Simulation summary

1. TaCoAl (space group P-62m): DFT-r2SCAN spin-wave stiffness constant D 474 meV Å², magnetic exchange stiffness (A_ex) 4.5 pJ/m
2. Ba2ZnOsO6 (space group Fm-3m): DFT-r2SCAN spin-wave stiffness constant D 199 meV Å², magnetic exchange stiffness (A_ex) 1.2 pJ/m
3. magnesium palladium rhodium oxide MgPdRh2O6 (space group #65): DFT-r2SCAN spin-wave stiffness constant D 571 meV Å², magnetic exchange stiffness (A_ex) 3.5 pJ/m
4. Ti3Fe4Ge2Si2 (space group #71): DFT-r2SCAN spin-wave stiffness constant D 222 meV Å², magnetic exchange stiffness (A_ex) 4.5 pJ/m
5. VCrRu (space group P3m1): DFT-r2SCAN spin-wave stiffness constant D 2480 meV Å², magnetic exchange stiffness (A_ex) 25 pJ/m
6. yttrium chromium carbide Y3CrC3 (space group #63): DFT-r2SCAN spin-wave stiffness constant D 684 meV Å², magnetic exchange stiffness (A_ex) 1.4 pJ/m
7. barium ruthenium oxide Ba3Ru2O7 (space group #139): DFT-r2SCAN spin-wave stiffness constant D 165 meV Å², magnetic exchange stiffness (A_ex) 1.6 pJ/m
8. K5TeO6 (space group #12): DFT-r2SCAN spin-wave stiffness constant D 185 meV Å², magnetic exchange stiffness (A_ex) 0.35 pJ/m
9. TaNbCo4 (space group F-43m): DFT-r2SCAN spin-wave stiffness constant D 495 meV Å², magnetic exchange stiffness (A_ex) 16 pJ/m
10. silver vanadium sulfide AgV2S4 (space group #12): DFT-r2SCAN spin-wave stiffness constant D 307 meV Å², magnetic exchange stiffness (A_ex) 2.9 pJ/m
11. La5Pb3Se (space group P63/mcm): DFT-r2SCAN spin-wave stiffness constant D 787 meV Å², magnetic exchange stiffness (A_ex) 1.0 pJ/m
12. barium calcium platinum oxide Ba2CaPtO6 (space group #225): DFT-r2SCAN spin-wave stiffness constant D 342 meV Å², magnetic exchange stiffness (A_ex) 1.9 pJ/m
13. calcium rhodium oxide CaRh3O4 (space group #223): DFT-r2SCAN spin-wave stiffness constant D 293 meV Å², magnetic exchange stiffness (A_ex) 1.4 pJ/m
14. rutile CrO2: DFT-r2SCAN spin-wave stiffness constant D 378 meV Å², magnetic exchange stiffness (A_ex) 11 pJ/m [expt.: spin stiffness = 112.3 meV Å² (assuming an isotropic stiffness, from the magnetisation by Bloch's law)]
15. silver iron fluoride Ag2FeF6 (space group #136): DFT-r2SCAN spin-wave stiffness constant D 226 meV Å², magnetic exchange stiffness (A_ex) 2.9 pJ/m
16. K3CaIrO6 (space group R-3c): DFT-r2SCAN spin-wave stiffness constant D 159 meV Å², magnetic exchange stiffness (A_ex) 0.72 pJ/m